Comparing methods with experiment: lattice thermal conductivity at 300 K

### IrAs3 (Im-3)
| source | value | notes |
|---|---|---|
| experiment | 9 W/(m K) | thermal conductivity, skutterudite, 300 K |
| Boltzmann equation in r²SCAN | 24.7 W/(m K) | calculated |

### orthorhombic Cr3C2
| source | value | notes |
|---|---|---|
| experiment | 19 W/(m K) | thermal conductivity |
| experiment | 19.2 W/(m K) | thermal conductivity, 293 K |
| experiment | 19.26 W/(m K) | thermal conductivity, ceramic, 293 K |
| experiment | 0.188 W/(cm K), or 18.8 W/(m K) | thermal conductivity |
| r2SCAN | 16 W/(m K) | calculated |

### BiSb3Te6 (R-3m)
| source | value | notes |
|---|---|---|
| experiment | 1.4 W/(m K) | thermal conductivity, single crystal, 3.5e+19 carriers per cm³, in the basal plane, 300 K, p-type |
| Boltzmann equation in r²SCAN+rVV10 | 1.29 W/(m K) | calculated |

### spinel CdCr2Se4
| source | value | notes |
|---|---|---|
| experiment | 3 W/(m K) | thermal conductivity, spinel, polycrystal, 298 K, hot-pressed, over 90% dense, comparison method |
| r2SCAN | 8.3 W/(m K) | calculated |

### MgAgAs-type ScAuSn
| source | value | notes |
|---|---|---|
| experiment | 11 W/(m K) | thermal conductivity, polycrystal, 295 K, less the electrons' part, flash diffusivity with Dulong-Petit heat capacity |
| PBEsol | 11.24 W/(m K) | calculated |
| PET-OMat-S (machine-learned potential) | 7.953 W/(m K) | calculated |
| r2SCAN | 10.67 W/(m K) | calculated |

### Lu2Si2O7 (C2/m)
| source | value | notes |
|---|---|---|
| experiment | 4.4 W/(m K) | thermal conductivity, 295 K |
| Boltzmann equation in PET-MAD, on a structure that the potential relaxed and DFT didn't, by the Boltzmann equation in a learned potential | 7.68 W/(m K) | calculated |

### chalcopyrite CdSnP2 (I-42d)
| source | value | notes |
|---|---|---|
| experiment | 14 W/(m K) | thermal conductivity, chalcopyrite, 300 K |
| r2SCAN | 18.08 W/(m K) | calculated |
| PBEsol | 17.29 W/(m K) | calculated |
| Boltzmann equation in the hybrid HSE06, by the Boltzmann equation in HSE06 | 19.73 W/(m K) | calculated |

### h-BN (P63/mmc)
| source | value | notes |
|---|---|---|
| experiment | 60 W/(m K) | thermal conductivity, hexagonal, ceramic |
| r²SCAN+rVV10 | 227.7 W/(m K) | calculated |
| Boltzmann equation in r²SCAN+rVV10 | 198.6 W/(m K) | calculated |
| rVV10 | 226.7 W/(m K) | calculated |

### sillimanite (Al2SiO5)
| source | value | notes |
|---|---|---|
| experiment | 9.1 W/(m K) | thermal conductivity, sillimanite, 293 K |
| experiment | 9.092 W/(m K) | thermal conductivity, sillimanite, 298 K |
| experiment | 9.09 W/(m K) | thermal conductivity, sillimanite, polycrystal, 298 K |
| experiment | 9.11 W/(m K) | thermal conductivity, sillimanite, 298 K |
| Slack's formula on r²SCAN's elastic constants | 9.6 W/(m K) | calculated |
| Boltzmann equation in PET-MAD, on a structure that the potential relaxed and DFT didn't, by the Boltzmann equation in a learned potential | 17.69 W/(m K) | calculated |
| r2SCAN | 19 W/(m K) | calculated |

### MgCuP (Pnma)
| source | value | notes |
|---|---|---|
| experiment | 2.5 W/(m K) | thermal conductivity, polycrystal, 340 K, less the electrons' part, total conductivity less Wiedemann-Franz part |
| r2SCAN | 2.5 W/(m K) | calculated |

### tetragonal Mo5Si3
| source | value | notes |
|---|---|---|
| experiment | 21.771 W/(m K) | thermal conductivity, 293 K |
| experiment | 21.8 W/(m K) | thermal conductivity, 293 K |
| r2SCAN | 15 W/(m K) | calculated |

### magnesite (MgCO3) (R-3c)
| source | value | notes |
|---|---|---|
| experiment | 5.83 W/(m K) | thermal conductivity, magnesite, polycrystal, 298 K, average over crystal orientations |
| PET-MAD-S 1.6 (machine-learned potential) | 16.4 W/(m K) | calculated |
| r2SCAN | 18 W/(m K) | calculated |
| PBEsol | 15.83 W/(m K) | calculated |

### AlTaO4 (C2/m)
| source | value | notes |
|---|---|---|
| experiment | 3.9 W/(m K) | thermal conductivity, polycrystal, 94.5% dense, 298 K, laser flash with DSC heat capacity |
| Boltzmann equation in PET-MAD, on a structure that the potential relaxed and DFT didn't, by the Boltzmann equation in a learned potential | 16 W/(m K) | calculated |

### CaZn2Sb2 (P-3m1)
| source | value | notes |
|---|---|---|
| experiment | 2.37 W/(m K) | thermal conductivity, 295 K, less the electrons' part |
| r²SCAN+rVV10 | 3.3 W/(m K) | calculated |

### La2Be2O5 (C2/c)
| source | value | notes |
|---|---|---|
| experiment | 5 W/(m K) | thermal conductivity, laser rod material |
| experiment | 0.047 W/(cm K), or 4.7 W/(m K) | thermal conductivity, monoclinic, single crystal |
| Boltzmann equation in the hybrid HSE06, by the Boltzmann equation in HSE06 | 2.27 W/(m K) | calculated |
| Boltzmann equation in r²SCAN | 2.71 W/(m K) | calculated |
| r2SCAN | 2.7 W/(m K) | calculated |

### Y3Sc2Ga3O12 (Ia-3d)
| source | value | notes |
|---|---|---|
| experiment | 6 W/(m K) | thermal conductivity, garnet |
| experiment | 8.3 W/(m K) | thermal conductivity, garnet, single crystal, 300 K, undoped |
| Boltzmann equation in PET-MAD, on a structure that the potential relaxed and DFT didn't, by the Boltzmann equation in a learned potential | 6.7 W/(m K) | calculated |